Computed values

According to PBE+D3(BJ), a sheet of PbCdTe2 in R3m (1 layer) (remark: doubtful) has an electron affinity of 4.33 eV.
According to SevenNet-0 (machine-learned potential), rock-salt CdO has an average volume per atom of 13.7 Å³ per atom. Measurements on it find a volume of 12.95 Å³/atom (diffraction).
According to optB88-vdW, ZrPbPBr in Pmn21 (remark: doubtful: it includes the strain energy of another functional's geometry) has a formation energy of -0.81 eV atom⁻¹.
At the PET-MAD-S 1.6+D3(BJ) (machine-learned potential) level, a sheet of BiInSe3 in R3m (1 layer) shows an energy of cleavage of 0.38 J/m2.
At the DFT (PBE) level, the Cu (110) surface (film thickness 7.6 Å) (remark: doubtful: it includes the strain energy of another functional's geometry) shows a surface energy of 1.54 J/m2. When Cu (Fm-3m) is measured, the mean surface energy is 1.67 J/m².
According to DFT (PBE), ordered Al0.25Ga0.75H3 in R-3m has a conduction-band effective mass of 0.33 mₑ.
According to SevenNet-0 (machine-learned potential), substitutional Al on the Sn site in ordered Sn0.25Si0.75 in P3m1 (site fraction 1/9) has a substitutional energy of -0.28 eV.
According to PET-OMat-S (machine-learned potential), Mg5In in P-62m has an average volume per atom of 22.9 Å³ per atom.
At the DFT (LDA) level, the (11-20) surface of HfN in P63/mmc (9.4 Å film) shows a D(EF) of 0.621 states/eV per atom.
According to PET-OMat-S (machine-learned potential), GeSi3C3Sn in P3m1 has a formation energy of 0.37 eV atom⁻¹.
At the DFT (PBE) level, the Ag1 As2 Ba1 Rh1 (100) surface in I-4m2 (film thickness 4.4 Å) shows a workfunction of 4.33 eV.
At the DFT (r2SCAN) level, substitutional In on the Zn site (site 3 of 3) in Se1 Te5 Zn6 in P31m (16.7% In substitution) shows a unit-cell edge length a of 7.460 Å, a unit-cell edge length c of 7.276 Å, a mean dopant–neighbour distance over the 4 closest atoms of 2.910 Å and a ΔV/V (per-atom volumes) of 6.169 %.